According to PET-MAD-S 1.6 (machine-learned potential), GaIn3As2Sb2 (space group Pmm2) has a volume per atom of 30.1 Å³/atom.
According to PBEsol, a nickel hydride(001) slab (space group Fm-3m) (film 7.4 angstroms in thickness) (remark: doubtful: it includes the strain energy of another functional's geometry) has a surface formation energy of 1.62 J/m².
According to PBE+D3(BJ), a 2D form of I-copper tungsten sulfide (2-layer stack) has a VBM depth below vacuum of 5.69 eV.
According to HSE06, a neutral In-site vacancy in InScN2 (space group R-3m) (calculated in a cell of 28 atoms) (remark: doubtful: the moment doesn't fit the electron count, so bands are partly filled on this k-mesh) has a calculated widest DOS gap near the Fermi level E_F of 2.545 eV, a calculated energy gap between occupied and unoccupied states of 0.000 eV, a total spin moment m_s of the cell of 2.753 Bohr magnetons and a max. atomic spin moment m_s of 0.371 Bohr magnetons.
At the PBEsol level, Mg2Cd2Se3S (space group Cm) shows an average distance between S and its 4 nearest neighbours of 2.522 Å and an average distance between Se and its 4 nearest neighbours of 2.591 Å.
At the rev-vdW-DF2 level, a neutral Se-on-Ge antisite in a sheet of GeBiSbSe4 (28-atom cell, from the pure elements) shows a formation energy of 1.02 eV.
According to r²SCAN, a neutral Pd-on-Se antisite defect in ullmannite-type PdSbSe (calculated in a cell of 24 atoms) has a density of states N(E) averaged over approximately E_F ± 0.4 eV of 0.400 states/eV per atom.
According to PBE, a GaNO4(100) slab (space group I-4) (film 9.1 angstroms in thickness) has a VBM depth below vacuum of 7.41 eV.
According to r²SCAN, a GaLiAu(110) slab (space group F-43m) (film 10.6 angstroms in thickness) has a density of states N(E) averaged over approximately E_F ± 0.2 eV of 0.415 states/eV per atom.
At the r²SCAN level, germanium (space group Ia-3) shows a density of states N(E) averaged over approximately E_F ± 0.2 eV of 0.136 states/eV per atom.
According to LDA, a corundum-type indium oxide(0001) slab (film 9.7 angstroms in thickness) has a VBM depth below vacuum of 7.17 eV. When In2O3 (Ia-3) is measured, the ionisation energy is 8.15 eV.
At the rev-vdW-DF2 level, 2H-molybdenum disulfide (space group P63/mmc) shows a calculated widest DOS gap near the Fermi level E_F of 0.853 eV and a calculated energy gap between occupied and unoccupied states of 0.853 eV.
At the PBEsol level, Co6IrPd (space group Pmm2) shows a density of states N(E) averaged over approximately E_F ± 0.4 eV of 1.047 states/eV per atom, a spin polarisation in the vicinity of the Fermi level of -35.85 %, a max. atomic spin moment m_s of 1.783 Bohr magnetons and a ΔH_mix relative to IrCo3 (P-6m2) and PdCo3 (P-6m2) of 19.05 meV/atom.
According to MACE-MPA-0 (machine-learned potential), a neutral Te vacancy (site 5 of 5) in CsGaTe2 (space group C2/c) (32-atom cell, from the pure elements) has a formation energy of 2.01 eV.
At the PBE level, a tantalum pentoxide(010) slab (space group Pmmn) (film 13.0 angstroms in thickness) shows a conduction band minimum below the vacuum level of 4.33 eV. Measurements on Ta2O5 (phase not stated) find an electron affinity of 3.2 eV.
At the PBEsol level, the (100) surface of Al5P2As3 (space group Imm2) (5.9 Å film) shows a conduction band minimum below the vacuum level of 5.20 eV.
At the LDA level, the (11-20) surface of MnBi (space group P63/mmc) (8.3 Å film) shows a net magnetization of 1.65 μB/atom.
At the PBE level, an anatase-type zirconia(001) slab (film 5.4 angstroms in thickness) shows a calculated smallest direct gap of 3.678 eV. As measured, bulk ZrO2 (monoclinic, P21/c) has a smallest direct gap of 5.3 eV (electron energy loss spectroscopy).
At the PBE level, a NbTaP2(11-20) slab (space group P-6m2) (film 4.9 angstroms in thickness) (remark: doubtful: it includes the strain energy of another functional's geometry) shows a surface formation energy of 2.41 J/m².
At the PBE level, WTa (space group Cmmm) shows a formation energy per atom of -0.06 eV per atom.
At the PBE+D3(BJ) level, Sn4S3Se5 (space group Pm) shows a lattice constant a of 5.944 Å, a lattice parameter b of 3.772 Å, a lattice parameter c of 13.05 Å, a D_calc of 5.483 g/cm^3, an average distance from each atom to its closest neighbor of 2.652 Å and an angle between the a and c axes of the conventional cell of 90.37 °.
At the PBE0@PBE level, ZnHg2Te3 (space group C2) (remark: doubtful: the k-points may have missed a band edge, or a crossing of bands) shows a calculated bandgap energy of 1.42 eV.
According to LDA, an orthorhombic lithium thiogallate(100) slab (film 9.8 angstroms in thickness) (remark: doubtful: it includes the strain energy of another functional's geometry) has a surface formation energy of 0.62 J/m².
At the PW91 level, Ag4Sb4Se7S (space group R3m) (remark: doubtful: it includes the strain energy of another functional's geometry) shows a formation energy per atom of -0.17 eV per atom.
According to PBEsol, the (001) facet of zabuyelite (lithium carbonate) (space group C2/c) (film 5.6 angstroms in thickness) has an average distance from each atom to its closest neighbor of 1.484 Å, a distance between the top and bottom atomic planes of the slab of 3.187 Å and a shortest interatomic contact of 1.284 Å.
According to PBEsol, a sheet of Ga4Te2SeS has a conduction band minimum below the vacuum level of 4.26 eV.
According to PBE, a 2D form of zirconium pentatelluride has a formation energy per atom of -0.51 eV per atom.
According to PBE+D3, a Zn3MgS3Se(010) slab (space group Cm) (film 5.8 angstroms in thickness) (remark: doubtful: it includes the strain energy of another functional's geometry) has a surface formation energy of 0.69 J/m².
At the r²SCAN level, Zr2HfN4 (space group I-42d) (remark: doubtful) shows a directional harmonic mean hole mass ⟨1/m_h*⟩⁻¹ of 1.243 m0.
According to LDA, a neutral O interstitial in SnGe9 (space group Cm) (30-atom cell, Sn-rich) (remark: doubtful: it includes the strain energy of another functional's geometry) has a formation energy of -1.98 eV.
At the PET-OMat-S (machine-learned potential) level, the (001) surface of rock-salt YSb (space group Fm-3m) (12.2 Å film) shows a surface formation energy of 0.52 J/m².
At the r²SCAN level, a Rb2SiBrI5(100) slab (space group I4mm) (film 7.9 angstroms in thickness) shows an average distance from each atom to its closest neighbor of 2.845 Å, a distance between the top and bottom atomic planes of the slab of 7.524 Å and a shortest interatomic contact of 2.398 Å.